{"formula": "monoclinic Mo16AgAu", "sg": "C2/m, #12", "case": "+1.6% uniaxial strain along [100]", "xc": "HSE06 hybrid DFT", "calculated energy gap [eV]": 0.00}
{"formula": "trigonal arsenic selenide", "sg": "P-3m1, #164", "xc": "RPA@r2SCAN", "heat of formation [eV per atom]": -0.08, "measured": "As2Se3 (P21/c): formation enthalpy -85.9 kJ/mol (at 298 K, by fluorine combustion calorimetry)"}
{"formula": "Cu3Au-type MnPt3", "xc": "r2SCAN meta-GGA", "Debye temperature from elastic constants [K]": 314.1}
{"formula": "orthorhombic Ti3Rh6SnGe2", "sg": "Immm, #71", "xc": "DFT (PBEsol)", "calculated energy gap [eV]": 0.00}
{"formula": "monoclinic Y6ScInN8", "sg": "C2/m, #12", "case": "-1% biaxial strain in the (001) plane", "xc": "r2SCAN meta-GGA", "strain energy E_s [meV atom⁻¹]": 3.618, "direction-averaged in-plane stress σ_ip (positive for tension) [GPa]": -3.971}
{"formula": "hexagonal Zr6RuSi2", "sg": "P-62m, #189", "xc": "HSE06 hybrid DFT", "calculated energy gap [eV]": 0.00}
{"formula": "trigonal CaMn2As2", "sg": "P-3m1, #164", "xc": "N12", "remark": "not the ground state", "DOS near E_F (about ±0.2 eV) [states/eV per atom]": 0.665, "DOS spin polarization near E_F [%]": 21.48, "largest atomic spin magnetic moment [Bohr magnetons]": 1.946}
{"formula": "tetragonal Co3AlS4", "sg": "I-42m, #121", "xc": "MACE-MPA-0 (machine-learned potential)", "bulk modulus [GPa]": 68}
{"formula": "hexagonal zinc(II) selenide", "sg": "P63mc, #186", "xc": "Stillinger-Weber (force field)", "average volume per atom [Å^3/atom]": 22.8, "measured": "ZnSe (F-43m): volume 22.55 Å³/atom (diffraction)"}
{"formula": "Ca2ZnSO6", "sg": "R-3", "xc": "mTASK", "harmonic mean of the directional hole effective masses [m0]": 1.871}
{"formula": "trigonal K2LiMnH6", "sg": "P-3m1, #164", "xc": "DFT (PBEsol)", "remark": "without LO-TO splitting", "highest-frequency Γ mode without LO–TO splitting [cm⁻¹]": 1606}
{"formula": "Na2AgAsSeS3", "sg": "Cm", "xc": "r2SCAN meta-GGA", "conduction-band effective mass [m0]": 0.56}